DFT results

crystal; space group; system; functional; remark; result; experiment
Ga2AlN3; P3m1; -; DD-r2SCANH; -; computed E_gap 4.15 eV; Ga2AlN3 (alloy, P63mc): band gap 4.09 eV (film, photoluminescence peak)
Mg2Se3S; Pm; -; r2SCAN+D4; -; m_e* 0.18 m_0; -
Al3PBi2; P3m1; -; SevenNet-l3i5 (machine-learned potential); without LO-TO splitting; maximum zone-center phonon frequency (no LO-TO splitting) 351 cm⁻¹; -
TiNiAs; P63/mmc; using the HfNiAs cell parameters; HSE06; -; lowest zone-center optical phonon frequency (negative if imaginary) -50.26 cm⁻¹; -
Zr2RuGe; P21/m; -; HSE06; -; mean atomic volume 18.7 Å³ per atom; -
RbKBaSnI6; R3; -; SG4; -; computed E_gap 2.83 eV; -
MgAl2ZrO6; P-3m1; -; HSE06; doubtful: it includes the strain energy of another functional's geometry; E_f -3.05 eV per atom; -
Ti2Sn3S10; P-3m1; -; rVV10; without LO-TO splitting; maximum zone-center phonon frequency (no LO-TO splitting) 351 cm⁻¹; -